Simulation summary

triclinic C14H16Cu2N8S4 in P-1, at 1.5 GPa by rVV10 (remark: without LO-TO splitting) → highest zone-center phonon 3458 cm⁻¹
monoclinic Ru7Pb3 in C2/m by DFT (PBEsol) (remark: without LO-TO splitting) → highest zone-center phonon 237 cm⁻¹
trigonal VMo2 in P-3m1 by PET-OMat-S (machine-learned potential) (remark: without LO-TO splitting) → highest zone-center phonon 249 cm⁻¹
orthorhombic Y6AsS4 in Cmcm by DFT (r2SCAN) (remark: without LO-TO splitting) → highest zone-center phonon 324 cm⁻¹
monoclinic Ti2W5 in C2/m by DFT (PBEsol) (remark: without LO-TO splitting) → highest zone-center phonon 291 cm⁻¹
trigonal Cd4Zn4Se7Te in P3m1 by MACE-MPA-0+D3(BJ) (machine-learned potential) (remark: without LO-TO splitting) → highest zone-center phonon 228 cm⁻¹
triclinic C4H12F4O2Se2Sn2 in P-1, at 8 GPa by rVV10 (remark: without LO-TO splitting) → highest zone-center phonon 3169 cm⁻¹
Mg2Si in Fm-3m by optB88-vdW (remark: without LO-TO splitting) → highest zone-center phonon 274 cm⁻¹; vs experiment: highest zone-centre phonon = 267 cm⁻¹ (at 300 K)